DFT results

HISS run on Sn2Ag2Ba (space group No. 139) finished: V/N = 27.1 Å3/atom [observed: volume 26.26 Å³/atom (diffraction)]
DFT-PBEsol run on Ga5ScN6 (space group No. 8) finished: V/N = 11.8 Å3/atom
DFT (LDA) run on CuMgP (space group No. 129) finished: V/N = 14.4 Å3/atom
DFT (r2SCAN) run on ScGe (space group P21/m) finished: V/N = 19.1 Å3/atom
DFT (LDA) run on Zr2SbP (space group P63/mmc) finished: V/N = 20.3 Å3/atom
SevenNet-0+D3(BJ) (machine-learned potential) run on PbBrI (space group R-3m) finished: V/N = 38.4 Å3/atom
DFT (r2SCAN) run on SnSi3 (space group No. 156), -0.75% isotropic strain within the (0001) plane finished: V/N = 23.2 Å3/atom
rev-vdW-DF2 run on HgTe (space group No. 216) finished: V/N = 35.9 Å3/atom [observed: volume 34.01 Å³/atom (diffraction)]
DFT-PBEsol run on PdYLiGe (space group No. 216) finished: V/N = 16.7 Å3/atom
PET-OMat-S (machine-learned potential) run on Al4Pt3Co (space group No. 146), P = 3 GPa finished: V/N = 14.0 Å3/atom
DFT (r2SCAN) run on Pb3Ca2BaS6 (space group No. 12) finished: V/N = 26.7 Å3/atom
hybrid DFT (HSE06) run on Ni10PtFe (space group No. 12), -1.6% strain applied along the [010] axis finished: V/N = 11.7 Å3/atom